* CCrFe₂Sn (P4/mmm), +2% (001) biaxial strain: rVV10 mean atomic volume 12.5 Å3/atom
* Cd₅FeY (P4/mmm), +0.8% (110) biaxial strain: r²SCAN (remark: not the ground state) calculated energy gap 0.00 eV
* NbPtS2Se2 (Pm), at 3 GPa: r2SCAN+D3(BJ) (remark: doubtful) longest Pt–neighbour distance in the first coordination sphere 2.587 Å
* Al₂O₅Sr₂ (P4/mmm): LDA (remark: doubtful) reciprocal of the direction-averaged inverse hole effective mass 0.966 mₑ
* Ge7Si2C (R3m): SOGGA electronic density of states near the Fermi level (within about 0.2 eV) 0.108 states/eV per atom
* Cl₂CrF₄La (I4/mmm): PBEsol+SOC total magnetic moment per atom 0.37 μ_B/atom
* MgN₂V (R3̄m), (101̄1)-layered antiferromagnetic order: PBEsol volumetric mass density 4.761 g/cm³, average nearest-neighbor distance ⟨d_NN⟩ 2.054 Å
* MgMn2Pt9 (P4/mmm): SOGGA total magnetic moment per atom 0.66 μ_B/atom
* face-centered cubic argon: B3LYP calculated minimum direct band gap 10.35 eV [experiment: band gap = 14.2 eV (fcc)]
* Cl₆PtRa (R3̄m): PBEsol mean atomic volume 25.7 Å3/atom
* Au₂Cu₃ (C2/m): r²SCAN volumetric mass density 13.80 g/cm³, average nearest-neighbor distance ⟨d_NN⟩ 2.621 Å, lattice parameter a 8.515 Å, b 3.812 Å, cell length c 6.033 Å, β angle of the conventional unit cell 134.1 °
* BaLaO₈P₂ (P3̄m1): HSE06 electronic density of states near the Fermi level (within about 0.4 eV) 0.690 states/eV per atom
* AsSb₂Se₄ (R3̄m): r2SCAN+rVV10 calculated energy gap 0.00 eV
* AgCoCuNi (Pmm2), under uniaxial strain of -1% in the [001] direction: r²SCAN uniaxial normal stress (compression negative) -1.648 GPa
* Mo₃Te₄ (R3̄), +1.6% (112̄0) biaxial strain: HSE06 mean atomic volume 26.0 Å3/atom [experiment: unstrained Mo3Te4 (R-3): volume = 24.94 Å³/atom (293 K, diffraction)]
* C₇H₅AtO₂ (P2₁): r2SCAN+D3(BJ) conduction-band effective mass 4.01 mₑ
* CuMgRbS₂ (Cmme): AM05 calculated minimum direct band gap 2.360 eV
* Al₃Hf₂Ru (P6₃/mmc): HSEsol mean atomic volume 16.4 Å3/atom
* CdSSnTe (P1): PET-OMat-S (machine-learned potential) incompressibility 19 GPa
* calcium tetraborate (CaB₄O₇) (Cmcm), under biaxial strain of +3.6% in the (001) plane, other dimensions fixed: HSE06+BSE refractive index at 589 nm including excitonic effects 1.784
* AsCoRu (F4̄3m): WC electronic density of states near the Fermi level (within about 0.2 eV) 1.450 states/eV per atom, mean magnitude of the group velocity on the Fermi surface 3.213 10⁵ m/s, largest single-site spin moment (m_max) 0.000 μ_B, spin polarization near E_F -16.56 %
* FeIr₃Ta₄ (I4/mmm), in the unit cell of Hf₄FeIr₃: optB88-vdW electronic density of states near the Fermi level (within about 0.2 eV) 0.985 states/eV per atom, spin polarization near E_F 2.00 %, largest single-site spin moment (m_max) 1.967 μ_B
* scheelite-type lutetium orthovanadate (I4₁/a), shear strain of +0.75% between the [001] and [100] directions: r²SCAN conduction-band effective mass 2.25 mₑ
* Hg2Cd3S4Se (I-4m2): HSE06 mean atomic volume 26.4 Å3/atom
* Mg2La2Sb2As (I4/mmm): r2SCAN-L (remark: doubtful: it includes the strain energy of another functional's geometry) ΔH_f -0.92 eV/atom
* Ag₇Cu₃ (C2/m), P = 4 GPa: HSE06 electronic density of states near the Fermi level (within about 0.2 eV) 0.227 states/eV per atom
* C₂N₄Si (Pn3̄m), +1% (001) biaxial strain: vdW-DF2 conduction-band effective mass 0.82 mₑ
* C₆H₁₄Fe₂N₄O₄Te₂ (P1̄): optB88-vdW+U reciprocal of the direction-averaged inverse hole effective mass 1.918 mₑ
* Cs2InH5 (P4/mmm): PBEsol (remark: without LO-TO splitting) highest optical phonon frequency at Γ 1326 cm-1
* AgFe₈ (I4/mmm), -2.4% (001) biaxial strain: PET-OMat-S (machine-learned potential) total energy per atom referenced to zero strain 6.173 meV per atom, ⟨σ_∥⟩ (tension positive) -3.264 GPa
* As₃Ga₄Sb (Cm), under uniaxial strain of -1.5% in the [001] direction: PBEsol mean atomic volume 23.9 Å3/atom
* β-silicon carbide: PBEsol mean electronic dielectric constant ε_∞ 7.057, mean long-wavelength refractive index 2.656, optical birefringence (extraordinary minus ordinary) 0.000 [experiment: electronic permittivity = 6.48 (zincblende), refractive index = 2.6916 (3C, at 498 nm); SiC (6-layer polytype, P63mc): size of the birefringence = 0.043 (at 589 nm, Thibault's sodium-light value)]